Simulation summary

With GFN1-xTB (tight binding), we obtain for indium nitride (biaxially strained by -0.5% in the (11-20) plane) a lowest optical phonon at the zone centre (negative if imaginary) of 67.42 cm⁻¹.
Calculations on orthorhombic Cd₃ZnS₂Se₂ (space group Cmm2) with DFT-PBEsol yield a lowest optical phonon at the zone centre (negative if imaginary) of 44.22 cm⁻¹.
Calculations on CrMo2CN2 (space group Imm2) with MACE-MPA-0 (machine-learned potential) yield a lowest optical phonon at the zone centre (negative if imaginary) of -141.6 cm⁻¹.
Calculations on orthorhombic Ni₂AuAg (space group Pmm2) with EAM (force field) yield a lowest optical phonon at the zone centre (negative if imaginary) of 67.96 cm⁻¹.
With PET-MAD-S 1.6 (machine-learned potential), we obtain for orthorhombic Cu₂InN (space group Cmcm) a lowest optical phonon at the zone centre (negative if imaginary) of -63.83 cm⁻¹.
Calculations on trigonal RuCrN₂ (space group P3m1) with PET-OMat-S (machine-learned potential) yield a lowest optical phonon at the zone centre (negative if imaginary) of 78.75 cm⁻¹.
With GFN1-xTB (tight binding), we obtain for hexagonal gallium arsenide (space group P6₃/mmc) a lowest optical phonon at the zone centre (negative if imaginary) of 75.39 cm⁻¹.
With DFT-PBE, we obtain for tetragonal SrHfSb₂Se₂ (space group P4mm) a lowest optical phonon at the zone centre (negative if imaginary) of -31.93 cm⁻¹.
With MACE-MPA-0 (machine-learned potential), we obtain for rhombohedral PbHgS₂ (space group R-3m) a lowest optical phonon at the zone centre (negative if imaginary) of 26.87 cm⁻¹.
With PET-OMAD-S (machine-learned potential), we obtain for orthorhombic Ag₅InSnSb (space group Pmm2) a lowest optical phonon at the zone centre (negative if imaginary) of 45.39 cm⁻¹.
With GFN1-xTB (tight binding), we obtain for monoclinic Al₅BP₆ (space group Cm) a lowest optical phonon at the zone centre (negative if imaginary) of 96.13 cm⁻¹.
Calculations on rhombohedral LuAgSeTe (space group R3m) with PET-OMat-S+D3(BJ) (machine-learned potential) yield a lowest optical phonon at the zone centre (negative if imaginary) of 54.41 cm⁻¹.
With RPBE, we obtain for cubic PtIn₂ (space group Fm-3m) a lowest optical phonon at the zone centre (negative if imaginary) of 121.9 cm⁻¹.
With PET-MAD-S 1.6 (machine-learned potential), we obtain for orthorhombic TiW (space group Cmmm) a lowest optical phonon at the zone centre (negative if imaginary) of 141.7 cm⁻¹.
Calculations on rhombohedral potassium niobate (space group R3m) (at a pressure of 4 GPa) with SevenNet-0 (machine-learned potential) yield a lowest optical phonon at the zone centre (negative if imaginary) of 166.4 cm⁻¹.
Calculations on monoclinic SnSi₅ (space group P2/m) with GFN1-xTB (tight binding) yield a lowest optical phonon at the zone centre (negative if imaginary) of 42.36 cm⁻¹.
With DFT-PBEsol, we obtain for tetragonal MgTe₃ (space group P-42₁m) a lowest optical phonon at the zone centre (negative if imaginary) of 29.84 cm⁻¹.
Calculations on Zr4S7Se (space group R3m) with DFT-PBE yield a lowest optical phonon at the zone centre (negative if imaginary) of 55.11 cm⁻¹.
With PET-OMat-S (machine-learned potential), we obtain for orthorhombic TiTa (space group Cmmm) (same cell size and shape as TiW) a lowest optical phonon at the zone centre (negative if imaginary) of -26.78 cm⁻¹.
Calculations on ScCu2 (space group I4/mmm) with PET-OMat-S (machine-learned potential) yield a lowest optical phonon at the zone centre (negative if imaginary) of 154.6 cm⁻¹.
Calculations on a sheet of CdTiCl6 (+2.4% biaxial strain in its plane) with RPBE yield a lowest optical phonon at the zone centre (negative if imaginary) of 38.59 cm⁻¹.
Calculations on rhombohedral MgAl₂S₂Se₂ (space group R-3m) (biaxially strained by -1.6% in the (0001) plane) with PBE+D3(BJ) yield a lowest optical phonon at the zone centre (negative if imaginary) of 40.21 cm⁻¹.
Calculations on cubic perovskite yttrium orthoaluminate with DFT (r2SCAN) yield a lowest optical phonon at the zone centre (negative if imaginary) of -65.22 cm⁻¹.
With PET-OMAD-S (machine-learned potential), we obtain for hexagonal B₃Nb₃N₈ (space group P-6) a lowest optical phonon at the zone centre (negative if imaginary) of -301.6 cm⁻¹.
With PET-OMAD-S (machine-learned potential), we obtain for ZnAl4 (space group Ccce) a lowest optical phonon at the zone centre (negative if imaginary) of 32.27 cm⁻¹.
Calculations on rock-salt HfC (space group Fm-3m) (+2% biaxial strain in the (001) plane) with DFT-PBE yield a lowest optical phonon at the zone centre (negative if imaginary) of 373.7 cm⁻¹.
With MACE-MPA-0 (machine-learned potential), we obtain for Ti₃C₂Ge MAX phase (biaxially strained by -0.75% in the (0001) plane) a lowest optical phonon at the zone centre (negative if imaginary) of 78.90 cm⁻¹.
Calculations on NbZr2O6 (space group I4/mmm) with SevenNet-0 (machine-learned potential) yield a lowest optical phonon at the zone centre (negative if imaginary) of 73.91 cm⁻¹.
Calculations on α-cristobalite silica (-1.5% [001] uniaxial strain, lateral dimensions fixed) with DFT-PBE yield a lowest optical phonon at the zone centre (negative if imaginary) of 54.01 cm⁻¹ and a mean electronic relative permittivity of 2.238. As measured, unstrained SiO2 (P41212) has an electronic permittivity of 2.2 (along c).
Calculations on tetragonal Cs₂AuCl₄ (space group I4/mmm) with SevenNet-l3i5 (machine-learned potential) yield a lowest optical phonon at the zone centre (negative if imaginary) of 34.54 cm⁻¹.
With EAM (force field), we obtain for rhombohedral Pt₃CuAl₄ (space group R3) a lowest optical phonon at the zone centre (negative if imaginary) of 50.07 cm⁻¹.
With PET-OMAD-S (machine-learned potential), we obtain for tetragonal RbN₂ (space group I4/mmm) a lowest optical phonon at the zone centre (negative if imaginary) of 143.2 cm⁻¹.